{"compound": "rhombohedral HfSTe", "space_group": "R-3m, no. 166", "method": "r2SCAN+rVV10", "remark": "doubtful: the gap is so narrow that the bands may be crossed or inverted", "calculated smallest direct gap [eV]": 0.773}
{"compound": "rhombohedral Ca2Ni6SnC", "space_group": "R-3m, no. 166", "system": "-2.4% equibiaxial strain in (0001)", "method": "DFT (r2SCAN)", "energy relative to the unstrained cell [meV/atom]": 9.789, "mean in-plane stress, positive in tension [GPa]": -4.548}
{"compound": "monoclinic Ag2AlGaTe4", "space_group": "Pc, no. 7", "method": "hybrid DFT (HSE06)", "calculated smallest direct gap [eV]": 1.503}
{"compound": "AgCu2MnSe4", "space_group": "Ama2", "method": "OFR2", "net moment [μB/atom]": 0.29}
{"compound": "trigonal MnNb2S4Se2", "space_group": "P3m1, no. 156", "system": "AFM, alternating (10-10) planes", "method": "r2SCAN+rVV10", "calculated band gap [eV]": 0.00}
{"compound": "tetragonal SrZrO3", "method": "DFT (r2SCAN)", "volume [Å³/atom]": 14.0, "measured": "SrZrO3 (Pnma): volume 13.79 Å³/atom (diffraction)"}
{"compound": "Cs6OSe2", "space_group": "P-3m1", "system": "at 0.5 GPa", "method": "hybrid DFT (HSE06)", "calculated band gap [eV]": 2.85}
{"compound": "tetragonal NiPtAuZn", "space_group": "P4/mmm, no. 123", "system": "spin-restricted", "method": "DFT (PBEsol)", "calculated band gap [eV]": 0.00}
{"compound": "monoclinic HfTa2W8", "space_group": "C2/m, no. 12", "system": "+0.75% uniaxial deformation along [001]", "method": "hybrid DFT (HSE06)", "density of states within about 0.4 eV of the Fermi level [states/eV per atom]": 0.423, "energy relative to the unstrained cell [meV/atom]": 0.835, "uniaxial stress, positive in tension [GPa]": 2.193}
{"compound": "tetragonal RuTi3Al4", "space_group": "P4/mmm, no. 123", "method": "MACE-MPA-0 (machine-learned potential)", "remark": "without LO-TO splitting", "top optical phonon [cm-1]": 309}
{"compound": "Bi5P", "system": "sheet", "method": "WC", "remark": "doubtful: it includes the strain energy of another functional's geometry", "energy of formation [eV/atom]": 0.24}
{"compound": "TiGeO4", "space_group": "I-4", "method": "GW (G₀W₀@HSE06)", "onset of strong absorption (10 per μm) [eV]": 8.432, "reflectance at 589 nm [%]": 4.160, "refractive index at 589 nm": 1.512, "extinction coefficient at 589 nm": 0.000, "refractive index at 193 nm": 1.676, "extinction coefficient at 193 nm": 0.000}
{"compound": "orthorhombic LiCuZnHfS4", "space_group": "P222, no. 16", "system": "-2% uniaxial deformation along [010]", "method": "DFT (r2SCAN)", "volume [Å³/atom]": 20.2}
{"compound": "MgAg2Cd", "space_group": "P4/mmm", "method": "hybrid DFT (HSE06)", "calculated band gap [eV]": 0.00}
{"compound": "monoclinic Hg4SSeTe2", "space_group": "C2/m, no. 12", "method": "PET-OMat-S (machine-learned potential)", "bulk modulus [GPa]": 46}
{"compound": "orthorhombic PbCu3InS4", "space_group": "Ama2, no. 40", "system": "lattice fixed to that of BaCu3InS4", "method": "r2SCANh", "calculated band gap [eV]": 1.58}